Simulation summary

HfTeO₄ in Cmmm by PBE0@PBE → computed direct gap E_g,dir 3.470 eV
Al₃As₂Sb in P3m1 by PBE0@PBE → computed direct gap E_g,dir 1.721 eV
zirconium silicate in Cmmm by HSE03 → computed direct gap E_g,dir 2.811 eV
Zn₂Mg₂S₃Te in P3m1 by DFT-PBE → computed direct gap E_g,dir 0.372 eV
Hf3TiO8 in Amm2, on the lattice of Hf3ZrO8 by DFT-PBE → computed direct gap E_g,dir 2.825 eV
BaGeF6 in R-3m, +2.4% biaxial strain in the (0001) plane by TPSS → computed direct gap E_g,dir 6.106 eV
4H-zinc sulfide by DFT-HSE06 → computed direct gap E_g,dir 3.194 eV; vs experiment: band gap 3.85 eV (4H)
Al₂GaScN₄ in Pm, +0.8% biaxial strain in the (001) plane by DFT-HSE06 → computed direct gap E_g,dir 4.453 eV
K2SeBr6 in Fm-3m by HSE06@PBE → computed direct gap E_g,dir 3.004 eV
alpha-tin monosulfide in Pnma, +2.4% biaxial strain in the (100) plane, other dimensions held by DFT-r2SCAN → computed direct gap E_g,dir 1.526 eV; vs experiment: unstrained SnS (orthorhombic puckered-layer (Pmcn), Pnma): smallest direct gap 1.28 eV (300 K, polarized reflection/transmission)
strontium carbide-II in C2/c, -3% uniaxial strain along [001], other dimensions held by PBE0@PBE → computed direct gap E_g,dir 4.547 eV
cadmium selenide in F4̄3m, on the lattice of CdS by DFT-r2SCAN → computed direct gap E_g,dir 1.294 eV; vs experiment: unstrained CdSe (sphalerite, F-43m): band gap 1.7 eV (300 K, direct)
YGe2SbTe5 in P3m1, at 2 GPa by GLLB-SC → computed direct gap E_g,dir 0.700 eV
Zr₂O₃S in Pmm2, on the lattice of Zr2O3Se by HSE06@PBE → computed direct gap E_g,dir 3.413 eV
Zr₂GeSiO₈ in I4̄, -1.2% uniaxial strain along [110] by HSE06@PBE → computed direct gap E_g,dir 6.244 eV
ZnMgSi₂O₆ in R3 by HSE06@PBE → computed direct gap E_g,dir 7.104 eV
Al₂NP in Cm, on the lattice of Ga2NP by DFT-HSE06 → computed direct gap E_g,dir 1.225 eV
rutile HfO2 in P42/mnm by DFT-r2SCAN → computed direct gap E_g,dir 4.607 eV; vs experiment: HfO2 (phase not stated): smallest direct gap 5.9 eV
indium monosulfide, two-dimensional structure, +2.4% uniaxial strain along a shortest lattice vector, other dimensions held by DFT-HSE06 → computed direct gap E_g,dir 2.714 eV
MoS2, sheet, +1.5% uniaxial strain along a shortest lattice vector by revPBE (remark: doubtful: the k-points may have missed a band edge, or a crossing of bands) → computed direct gap E_g,dir 1.576 eV
sodium thioarsenate in I4̄3m by HSE06@PBE → computed direct gap E_g,dir 2.544 eV
AlB3N4 in P-6m2 by DFT-HSE06 → computed direct gap E_g,dir 4.355 eV
weberite-type TaY₃O₇ in C222₁ by DFT-PBE → computed direct gap E_g,dir 3.883 eV
InNaI₂O₆ in Pc, -1.5% biaxial strain in the (001) plane by DFT-PBE → computed direct gap E_g,dir 0.949 eV